Simulation summary

[HSE] KAlTe2 (I4/mcm): calculated energy band gap = 2.43 eV
[HSE] triclinic C11H10N2O6 (P-1, #2): calculated energy band gap = 3.36 eV
[HSE] triclinic Ba2YbWO6 (P-1, #2): calculated energy band gap = 0.64 eV
[HSE] monoclinic Na3Sc2PaSe6 (C2/m, #12): calculated energy band gap = 0.00 eV
[HSE] RuTeSe (Fdd2): calculated energy band gap = 1.01 eV
[HSE] sainfeldite (Ca5(HAsO4)2(AsO4)2·4H2O): calculated energy band gap = 6.02 eV
[r²SCAN] tetragonal CaMg30HfO32 (P4/mmm, #123): calculated energy band gap = 0.00 eV
[r²SCAN] orthorhombic LaPd4Au (Cmmm, #65): calculated energy band gap = 0.00 eV
[r²SCAN] cubic Y12Ni6Ge (Im-3, #204): calculated energy band gap = 0.00 eV
[r²SCAN] tetragonal La2Ru7B8 (P42/m, #84): calculated energy band gap = 0.00 eV
[HSE] half-Heusler HfNiSi: calculated energy band gap = 0.89 eV
[HSE] LaWN3 (C2/c): calculated energy band gap = 3.42 eV [measured: LaWN3 (R3c): band gap 1.2 eV (powder)]
[HSE] orthorhombic SrHgGeS4 (Ama2, #40): calculated energy band gap = 2.91 eV
[r²SCAN] Nd3UO6Cl3 (P63/m) (remark: 4f levels left out): calculated energy band gap = 1.70 eV
[HSE] CuGa4AlTe8 (P-42m): calculated energy band gap = 0.96 eV
[r²SCAN] tetragonal GdCu2Si2 (I4/mmm, #139): calculated energy band gap = 0.00 eV
[r2SCAN+rVV10] Ba6SbS4 (Cmcm): calculated energy band gap = 0.00 eV
[r²SCAN] tetragonal CrCo4Al5 (P4/mmm, #123): calculated energy band gap = 0.00 eV
[HSE] tetragonal RaEuFe2O5 (I4/mmm, #139): calculated energy band gap = 0.00 eV
[r2SCAN+rVV10] monoclinic C5H12ClNO (P21/c, #14): calculated energy band gap = 4.77 eV
[r²SCAN] orthorhombic La2Pd3Ga (Fmmm, #69): calculated energy band gap = 0.00 eV
[r²SCAN] tetragonal Pd7AuGe2 (I4/mmm, #139): calculated energy band gap = 0.00 eV
[HSE] Ag2ThF6 (Immm): calculated energy band gap = 4.29 eV
[r²SCAN] orthorhombic CrRh6In5 (Cmmm, #65): calculated energy band gap = 0.00 eV